## ReCrLa3O9 (P-1)
PBE+U results
magnetic moment: 0.00 μ_B/atom

## PtSn3S8 (P-3m1)
vdW-DF2 results
electron effective mass: 0.59 m_e

## YSi2 (P6/mmm), +3.38% shear strain between [1-100] and [11-20]
r2SCAN results
density of states within about 0.2 eV of the Fermi energy: 0.546 states/eV per atom
average vF: 7.203 10⁵ m/s

## SrTaNO2 (Ima2), -3% biaxial strain in the (001) plane
evGW0@r2SCAN results
calculated electronic band gap: 1.92 eV
experiment: unstrained SrTaNO2 (tetragonal perovskite, I4/mcm): band gap 2.1 eV (powder, diffuse reflectance)

## La2Fe2CoPtB4 (C222), -1.5% uniaxial strain along [001]
PET-MAD-S 1.6 (machine-learned potential) results
strain energy: 2.202 meV per atom
applied uniaxial stress (σ > 0 for tension): -3.403 GPa

## PtBaSi3 (I4mm), -4.5% biaxial strain in the (001) plane, other dimensions held
PET-OMAD-S (machine-learned potential) results
min. optical phonon freq. at Γ (imag. as negative): 130.0 1/cm

## AgSr5 (P4/mmm)
SevenNet-0 (machine-learned potential) results
mean atomic volume: 46.1 Å³ per atom

## Cr2N (P42/mnm)
SevenNet-l3i5 (machine-learned potential) results
E_form: -0.49 eV/atom
experiment: Cr2N (hexagonal close-packed, N superlattice, P-31m): formation enthalpy -31 kcal/mol (298 K)

## ScY3O6 (R-3), +0.75% biaxial strain in the (10-10) plane
PBEsol results
strain energy: 1.189 meV per atom
average in-plane stress (tensile positive): 1.958 GPa

## C49 ZrSi2, +2% biaxial strain in the (010) plane
r2SCAN results
density of states within about 0.2 eV of the Fermi energy: 0.230 states/eV per atom
strain energy: 11.79 meV per atom
average in-plane stress (tensile positive): 5.574 GPa

## rhombohedral AlBiO3 (R3c), +2.4% uniaxial strain along [11-20]
PET-MAD-S 1.6 (machine-learned potential) results
mean atomic volume: 11.2 Å³ per atom

## Hf7TaN4 (P3m1)
HSE12s results
calculated electronic band gap: 0.00 eV

## C3F6 (P-1), at 4 GPa
HSE06+D3(BJ) results
remark: without LO-TO splitting
top zone-centre optical mode: 1880 1/cm

## PtWTe4 (R-3m)
r2SCAN+rVV10 results
density ρ: 9.056 g/cm^3
average nearest-neighbor distance ⟨dNN⟩: 2.713 Å
unit cell dimension a: 3.790 Å
lattice constant c: 39.32 Å
average Te-site bond length (3 nearest neighbors): 2.713 Å

## γ-In4Au9, -1.5% biaxial strain in the (001) plane
WC results
calculated electronic band gap: 0.00 eV

## GaAl7P2As6 (Pm), -1% biaxial strain in the (100) plane
HSE06 results
unit cell dimension a: 6.927 Å
unit-cell parameter b: 3.937 Å
lattice constant c: 13.05 Å
density ρ: 3.644 g/cm^3
average nearest-neighbor distance ⟨dNN⟩: 2.407 Å
minimum first-shell distance around Ga: 2.396 Å

## Cs2NaLaF6 (I4/m)
PET-MAD-S 1.6 (machine-learned potential) results
E_form: -3.57 eV/atom

## ordered MoS0.5Se1.5 (P3m1), +3% biaxial strain in the (0001) plane
HSE06@PBE results
calculated min. direct gap: 1.238 eV

## Ni3PdFe2Re4 (P4mm)
PBEsol results
density ρ: 15.03 g/cm^3
average nearest-neighbor distance ⟨dNN⟩: 2.533 Å
unit cell dimension a: 3.064 Å
lattice constant c: 13.40 Å
average Pd-site bond length (14 nearest neighbors): 2.736 Å

## Ti4Ru5Al (P4/mmm)
r2SCAN results
unit cell dimension a: 3.059 Å
lattice constant c: 15.21 Å
density ρ: 8.442 g/cm^3
average nearest-neighbor distance ⟨dNN⟩: 2.623 Å
minimum first-shell distance around Ru: 2.600 Å
d_max from Ru to its first coordination shell: 2.695 Å

## FeNaF3 (Cmcm)
PBEsol results
mean atomic volume: 11.4 Å³ per atom
experiment: volume 11.95 Å³/atom (300 K, diffraction)

## Na2Li2TiS2O2 (C2/m), at 12 GPa
r2SCAN results
unit cell dimension a: 11.11 Å
unit-cell parameter b: 3.152 Å
lattice constant c: 7.464 Å
density ρ: 3.164 g/cm^3
average nearest-neighbor distance ⟨dNN⟩: 2.033 Å
minimum first-shell distance around O: 1.798 Å

## SnPt2SSe5 (P3m1), -3.6% biaxial strain in the (0001) plane
HSE06+D3 results
calculated electronic band gap: 1.20 eV

## IrUSi (Pnma), +1.5% biaxial strain in the (001) plane
LDA results
density of states within about 0.4 eV of the Fermi energy: 1.861 states/eV per atom
spin polarisation near the Fermi level: 37.19 %
maximum local spin moment: 0.910 μ_B